DFT results

At the PBEsol level, Y3Sb2Se in P-3m1, #164 shows a ρ(300 K) of 29 micro-ohm cm.
According to PET-OMat-S (machine-learned potential), InAl2N3 in P-3m1, #164 (+2% uniaxial strain along [1-100]) has a cell volume per atom of 10 Å³/atom.
According to r²SCAN, strontium thioaluminate (SrAl2S4) in I422, #97 (+0.8% biaxial strain in the (110) plane) has a lowest optical-branch frequency at the BZ center (negative for an imaginary mode) of 63.13 cm-1, a ⟨ε_∞⟩ of 4.208 and an isotropically averaged refractive index n(λ → ∞) of 2.051.
At the SCAN level, La2S2HF in P-6m2 shows an average electron effective mass of 0.47 m_0.
According to PET-MAD-S 1.6 (machine-learned potential), LiCu2BiS4 in I-42m, #121 (+1.5% biaxial strain in the (001) plane) has a strain energy E_s of 1.513 meV atom⁻¹ and an average in-plane stress (tensile positive) of 0.774 GPa.
At the HSE06 level, ordered Mg0.8Zn0.2Te in R3m, #160 shows a calculated bandgap energy of 2.5 eV.
At the r²SCAN level, Cs3Rb3ZnHg2Te3 in Imm2, #44 (remark: doubtful) shows a harmonic mean of the directional hole effective masses of 1.681 m_0.
According to r²SCAN, BaNiBr6 in R-3m, #166 has a cell volume per atom of 29 Å³/atom.
At the r²SCAN level, L10 CoPt in P4/mmm shows a cell volume per atom of 13 Å³/atom. In experiments on it, the volume is 13.34 Å³/atom (diffraction).
At the PBEsol level, sodium manganese dioxide (NaMnO2) in P2/c, #13 shows a formation enthalpy of -1.8 eV atom⁻¹.
At the PBEsol level, Hf2Ti2GeSi in P4mm shows a formation enthalpy of -0.8 eV atom⁻¹.
According to LDA, V2WMoSi4 in Pmm2 (remark: doubtful: it includes the strain energy of another functional's geometry) has a formation enthalpy of -0.3 eV atom⁻¹.
At the optB88-vdW+SOC level, Mn6Al2GaSi3 in Immm shows a near-Fermi-level density of states (DOS, window half-width ≈ 0.4 eV) of 0.643 states/eV per atom, a maximum local spin moment of 1.978 Bohr magnetons and a maximum on-site orbital magnetic moment (absolute value) of 0.025 Bohr magnetons.
According to SCAN, BaPdInSn in R3m has a near-Fermi-level density of states (DOS, window half-width ≈ 0.2 eV) of 0.494 states/eV per atom and an average Fermi velocity of 5.499 10⁵ m/s.
At the r²SCAN+D3(BJ)-ATM level, Na2LaSbTe4 in P2/m, #10 (remark: doubtful) shows an average electron effective mass of 0.25 m_0.
According to LDA, elpasolite CLYC has a formation enthalpy of -2.4 eV atom⁻¹.
At the HSE06 level, Zr5In in Cmmm, #65 shows a cell volume per atom of 23 Å³/atom.
According to mBEEF, CaBe3 in P63/mmc (remark: doubtful: it includes the strain energy of another functional's geometry) has an enthalpy of mixing ΔH_mix with respect to pure P63/mmc beryllium and P63/mmc calcium of 248.3 meV atom⁻¹.
At the PBEsol level, scheelite-type AgTcO4 in I41/a shows a polycrystalline shear modulus in the Voigt-Reuss-Hill approximation of 10.89 GPa, a Young's modulus (Voigt–Reuss–Hill average) of 30.52 GPa, an elastic modulus C11 of 70.73 GPa, an elastic modulus C12 of 29.78 GPa and an elastic modulus C13 of 49.39 GPa.
According to rVV10, tin ditelluride (SnTe2) in P-3m1, #164 has a cell volume per atom of 33 Å³/atom.
According to r²SCAN, Ta3VGa4 in Cm has a near-Fermi-level density of states (DOS, window half-width ≈ 0.4 eV) of 0.367 states/eV per atom and a maximum phonon frequency at Γ (simulation cell) of 299.8 cm-1.
At the PET-OMAD-S (machine-learned potential) level, ordered Sn0.4Ge0.6 in R3m, #160 shows a bulk modulus K of 52 GPa.
At the LDA level, ordered W0.5Mo0.5Pt2 in P4/mmm, #123 (+1.6% uniaxial strain along [001]) (remark: doubtful) shows a strain energy E_s of 3.751 meV atom⁻¹.
According to PBEsol, Ba2SrY in Pmmm, #47 has a Poisson's ratio (Hill) of 0.229, a longitudinal acoustic velocity (polycrystalline average) of 2.666 km/s, a transverse elastic wave velocity in the polycrystal of 1.581 km/s and a Debye temperature derived from elastic moduli of 145.8 K.